DFT results

We ran GW (G₀W₀@PBE) on GaAlPAs (P3m1, no. 156) (biaxially strained by +0.5% in the (0001) plane) and found that its theoretical smallest direct gap is 1.857 eV.
When α-Si3N4 (P31c) (+1.6% biaxial strain in the (11-20) plane) is calculated with HSE06@PBE, the theoretical smallest direct gap is 6.154 eV. As measured, unstrained Si3N4 (P31c) has an optical gap of 5.6 eV (powder, diffuse reflectance edge).
We ran HSE06@PBE on Na₂YAgBr₆ (Fm3̄m, no. 225) and found that its theoretical smallest direct gap is 4.108 eV.
When Cd2Sb2O7 (C2/m) is calculated with DFT-HSE06, the theoretical smallest direct gap is 3.029 eV.
When GaInAs₂ (P3m1, no. 156) (constrained to the GaInP₂ lattice) is calculated with DFT-PBE, the theoretical smallest direct gap is 0.306 eV. In experiments on Ga0.5In0.5As (alloy, F-43m), the band gap is 0.72 eV (polycrystal, 300 K, direct, n = 5e16 to 2.5e18 cm-3, photoconductivity).
When Li2WO4 (Fd-3m) (+1.2% biaxial strain in the (001) plane) is calculated with HSE06@PBE, the theoretical smallest direct gap is 6.508 eV.
When monoclinic GaAlO₃ is calculated with AM05, the theoretical smallest direct gap is 3.438 eV. In the lab, GaAlO3 (alloy, R-3c) shows a band gap of 6.45 eV (film, XPS energy-loss onset).
When InGa3Al2P6 (Cm) is calculated with HSE06@PBE, the theoretical smallest direct gap is 2.231 eV.
We ran rVV10 on WMo₃Se₂Te₆ (P3m1, no. 156) (+1.5% strain along the [0001] axis, no transverse cell relaxation) and found that its theoretical smallest direct gap is 0.892 eV.
We ran DFT-PBEsol on hexagonal CdTe (P6₃mc, no. 186) (biaxially strained by -0.8% in the (0001) plane) and found that its theoretical smallest direct gap is 0.709 eV. Experimentally, CdTe (P63mc) has a band gap of 1.47 eV (film, UV-Vis absorption).
When MoSTe (R3m, no. 160) (biaxially strained by -2.4% in the (0001) plane) is calculated with rev-vdW-DF2, the theoretical smallest direct gap is 1.149 eV.
When orthorhombic Cd₂SnO₄ is calculated with PBE0@PBE, the theoretical smallest direct gap is 2.490 eV.
We ran DFT-PBE on MgZnSi₂O₆ (Cm, no. 8) (ε_biax = +1.5% in the (100) plane, all other strains zero) and found that its theoretical smallest direct gap is 3.443 eV.
We ran HSEsol on Cu₃TaSe₄ (P4̄3m, no. 215) and found that its theoretical smallest direct gap is 2.926 eV.
We ran HSE06@PBE on GaAl₃N₄ (Cm, no. 8) (biaxially strained by -0.5% in the (001) plane) and found that its theoretical smallest direct gap is 4.911 eV. When GaAl3N4 (alloy, P63mc) is measured, the band gap is 5.2 eV (film, doped, 295 K, photoluminescence).
We ran DFT-HSE06 on Sn₃Ge₃As₈ (R3, no. 146) (remark: doubtful: the step to a band edge, which was taken from another method's bands, may not hold here) and found that its theoretical smallest direct gap is 0.371 eV.
We ran PBE+D3(BJ) on GeSi₂O₆ (C222, no. 21) and found that its theoretical smallest direct gap is 4.519 eV.
When 2H-AlN (ε_biax = +1.6% in the (101̄0) plane, all other strains zero) is calculated with PBE+D3(BJ), the theoretical smallest direct gap is 3.999 eV. As measured, unstrained AlN (adamantine, P63mc) has a band gap of 6.2 eV (300 K).
When CaFCl (P6₃/mmc, no. 194) (ε_biax = +2% in the (112̄0) plane, all other strains zero) is calculated with HSE06@PBE, the theoretical smallest direct gap is 6.985 eV.
We ran DFT-HSE06 on HfSnO4 (P-4m2) (at 15 GPa) and found that its theoretical smallest direct gap is 4.014 eV.
We ran HSE06@PBE on MoSeTe (P63mc) and found that its theoretical smallest direct gap is 1.701 eV.
We ran HSE06@PBE on spinel MgIn₂O₄ (at a pressure of 15 GPa) and found that its theoretical smallest direct gap is 3.963 eV.
We ran GW (G₀W₀@PBE) on Ga2AlAs3 (P3m1) (-2.4% biaxial strain in the (10-10) plane, other dimensions held) and found that its theoretical smallest direct gap is 1.490 eV.
When Rb₂PdCl₄ (P4/mmm, no. 123) (constrained to the Cs₂PdCl₄ lattice) is calculated with HSE06@PBE, the theoretical smallest direct gap is 3.295 eV.
We ran DFT-HSE06 on trigonal Cs₃Sb₂Br₉ (+2% strain along the [11̄00] axis, no transverse cell relaxation) and found that its theoretical smallest direct gap is 2.623 eV. Measurements on unstrained Cs3Sb2Br9 (P-3m1) find an optical gap of 2.66 eV (powder, exciton absorption peak).
When WMo₃Se₈ (Pmm2, no. 25) is calculated with GFN1-xTB (tight binding) (remark: doubtful: it relaxed to a cell whose proportions differ from the given one's by over 8%), the theoretical smallest direct gap is 1.236 eV.
When α-Ga₂O₃ (R3̄c, no. 167) (at a pressure of 1.5 GPa) is calculated with DFT-PBE, the theoretical smallest direct gap is 2.754 eV. Experimentally, Ga2O3 (α (corundum), R-3c) at ambient pressure has a smallest direct gap of 5.3 eV.
When W₄S₃Se₅ (Pm, no. 6) is calculated with r2SCANh, the theoretical smallest direct gap is 1.809 eV.
We ran PBE0@PBE on a sheet of InTe and found that its theoretical smallest direct gap is 2.992 eV.
When Na₂TaNbO₆ (R3, no. 146) is calculated with PBE+U, the theoretical smallest direct gap is 2.716 eV.
We ran HSE06@PBE on a 2D sheet of Sn₄S₃Se (biaxially strained in plane by +1.5%) and found that its theoretical smallest direct gap is 1.453 eV.
When beta-quartz GeO₂ is calculated with rev-vdW-DF2, the theoretical smallest direct gap is 3.405 eV. Experiment gives GeO2 (rutile, P42/mnm) a band gap of 4.68 eV.